According to HSE06, rhombohedral magnesium lead sulfide MgPb₄S₅ [R3m, rhombohedral] has a CBM effective mass of 0.87 m_0.
According to r2SCAN, tetragonal potassium strontium tantalum oxide K₂SrTa₂O₇ [I4/mmm, tetragonal] (at a pressure of 12 GPa) (remark: without LO-TO splitting) has a highest phonon wavenumber at q = 0 (without LO–TO splitting) of 863 1/cm.
According to rev-vdW-DF2, orthorhombic intermetallic Ti₂RuAl₅ [Cmmm, orthorhombic] has a formation energy per atom of -0.5 eV atom⁻¹.
Experiment gives SrO (Fm-3m) a Poisson's ratio of 0.235 (isotropic average of measured elastic constants). Experiment gives SrO (cubic, Fm-3m) a Young's modulus of 143 GPa (polycrystal, 293 K). Experiment gives SrO (rock salt, Fm-3m) a shear modulus of 58.69 GPa (single crystal, 298 K, Hill average from single-crystal constants, ultrasonic pulse). According to r2SCAN, hexagonal strontium oxide SrO [P6₃/mmc, hexagonal] (starting from the wurtzite structure) has a Hill shear modulus of 25.85 GPa, a modulus of elasticity (Hill average) of 69.59 GPa, an energy relative to the rock-salt phase of 86.77 meV per atom and a Hill-averaged Poisson ratio of 0.346.